First-principles data

Crystal, Symmetry, Case, Functional, Remark, Result, experiment
MoRe, "P4_2/mmc, no. 131", -, linear response in r2SCAN, -, electron-phonon coupling parameter λel-ph 1.38, -
Sr2Al2TaNbO10, "P2/c, no. 13", -, DFT-r2SCAN, -, mass density 5.18 g cm⁻³; cohesive energy Ec 6.62 eV per atom, -
Rb3As9P2, Pbcn, -, r2SCAN+rVV10, -, shear modulus of elasticity 5 GPa; Young's modulus E 13 GPa, -
TaW2O7F2, "C2, no. 5", -, "r2SCAN, from the optical spectrum", -, plasma frequency ωp of the free electrons 3.40 eV, -
MgTaN2, P4/nmm, -, "a learned potential, on a structure that the potential relaxed and DFT didn't", -, "MLIP-relaxed volume (no DFT relaxation) 10.34 Å³ per atom; E_f (MLIP energy and geometry, not DFT-relaxed) -1.151 eV per atom; machine-learned force field energy above the hull of competing phases (MLFF-optimised geometry, not optimised by DFT) 134 meV/atom", -
Ba12PdAu6, "R-3, no. 148", -, DFT-r2SCAN, -, resistivity ρ at 300 K 185 μΩ·cm, -
(NO)(PF6) (nitrosyl hexafluorophosphate), "Pc, no. 7", -, DFT-HSE06, -, calculated bandgap energy 4.8 eV, -
Sr3PbHf4Ge4O20, "P2, no. 3", -, DFT-r2SCAN, -, bulk elastic modulus 112 GPa, -
BaAgCrTeO6, R3, -, DFT-r2SCAN, -, calculated bandgap energy 0.6 eV, -
Lu2Zn5Hf5F36, "P-1, no. 2", -, PBE0, -, mass density 4.25 g cm⁻³; energy relative to competing phases 42 meV/atom, -
YGe3, "Cmcm, no. 63", -, DFT-r2SCAN, -, imaginary part of the interband dielectric function averaged over 800–2500 nm 42.1; average 700–1350 nm optical absorption per particle volume for a small spherical nanoparticle in water 3.1 μm² per μm³; average 400–700 nm optical absorption per particle volume for a small spherical nanoparticle in water 14.9 μm² per μm³, -
SrCa3Al3Si5, "Pmm2, no. 25", -, DFT-r2SCAN, -, bulk elastic modulus 62 GPa, -
Sr6Ca2YO9, "P-3m1, no. 164", (01-16) surface plane, r2SCAN+rVV10, -, E_vac − EF 2.5 eV, -
MgO, F-43m, -, DFT-HSE06, -, ΔHf -2.7 eV per atom, MgO (Fm-3m): formation enthalpy = -601.6 kJ/mol
CdGeN2 (cadmium germanium nitride), "I-42d, no. 122", temperature: 300, "Boltzmann equation in PET-MAD, on a structure that the potential relaxed and DFT didn't", -, "mean phonon thermal conductivity κph at 300 K from the Peierls-Boltzmann equation with a learned interatomic potential 25.67 W m-1 K-1; lattice contribution to the thermal conductivity at 300 K, maximum over all directions (Boltzmann transport, machine-learnt potential) 26.82 W m-1 K-1; κL along the lowest-κ direction at 300 K (MLIP, BTE) 23.36 W m-1 K-1; max-to-min anisotropy ratio of the phonon thermal conductivity at 300 K from BTE calculations with a machine-learned force field 1.15; MLIP-BTE average κ_lat at 300 K with no isotope scattering 26.92 W m-1 K-1; avg. phonon linewidth/frequency (300 K, BTE, ML potential) 0.71 %", -
LiTiPtIn, "P4/nmm, no. 129", -, DFT-HSE06, -, calculated bandgap energy 0.0 eV, -
LiI (lithium iodide), "I4/mmm, no. 139", -, r2SCAN+D4, -, energy per unit area required to peel a layer from the bulk 4.8 meV/Å^2, -
LiVRuSi, "P4/nmm, no. 129", -, DFT-r2SCAN, -, bulk elastic modulus 123 GPa, -
HoSnF7, "P2_1, no. 4", -, r2SCAN0, 4f moments left out, magnetic moment per atom 0.0 μB per atom, -
ordered GaSb0.8P0.2, "I-4, no. 82", temperature: 300, DFT-r2SCAN, -, phonon thermal conductivity along the c axis at 300 K from r2SCAN Boltzmann transport calculations 18.36 W m-1 K-1, -
(NO2)B2F7, "C2/c, no. 15", -, r2SCAN+rVV10, -, ΔHf -2.3 eV per atom, -
BeGeN2, "Pna2_1, no. 33", -, DFT-HSE06, -, volume per atom 9 Å³ per atom, -
Li2TiSe3, "C2/m, no. 12", (11-1) surface plane, r2SCAN+rVV10, -, surface energy σ 0.5 J m-2, -
KLi2Ba4Fe2H15, "P-3m1, no. 164", -, DFT-r2SCAN, -, volume per atom 12 Å³ per atom, -
Sn4Sb, "R-3m, no. 166", start: r²SCAN, G₀W₀@r2SCAN, -, hot-electron lifetime at 2 eV (G0W0) 10.5 fs; G0W0 electron inelastic scattering length at 2 eV 16.0 nm; G0W0 hole lifetime at 2 eV 7.2 fs; hot-hole inelastic mean free path λh at 2 eV from one-shot GW 7.3 nm; G0W0 electron inelastic scattering length at 5 eV 3.6 nm, -
NH4CuSO3, "R-3, no. 148", -, r2SCAN+U, -, bulk elastic modulus 43 GPa, -
InSn3As, "Cc, no. 9", -, r2SCAN+rVV10, -, magnetic moment per atom 0.0 μB per atom, -
Sc2PdGe3, "P6_3/mmc, no. 194", -, DFT-r2SCAN, -, shear modulus of elasticity 41 GPa; Young's modulus E 107 GPa, -
Sm3O3(AsO4), "P2_1/c, no. 14", -, DFT-r2SCAN, -, mass density 6.69 g cm⁻³; energy relative to competing phases 24 meV/atom, -
NaCa2SbO, P4/mmm, -, DFT-HSE06, -, HSE06 conduction-band complexity factor 1.3; HSE06 electron effective mass along the lightest direction 0.10 mₑ; HSE06 electron effective mass along the heaviest direction 0.45 mₑ; minimum same-k energy spacing from the lowest conduction band to the next near the conduction band minimum in HSE06 1.32 eV; assured electron Fermi-surface complexity factor Nv*K* at the HSE06 level 1.3; assured HSE06 electron DOS effective mass 0.26 mₑ, -
Ti2NbB6, "C2/m, no. 12", -, DFT-r2SCAN, -, volume per atom 9 Å³ per atom, -
Bi2O3 (bismuth sesquioxide), "Pbca, no. 61", -, r2SCAN+rVV10, -, bulk elastic modulus 33 GPa, "Bi2O3 (alpha, monoclinic, P21/c): bulk modulus = 85.4 GPa (powder, 300 K, high-pressure synchrotron XRD)"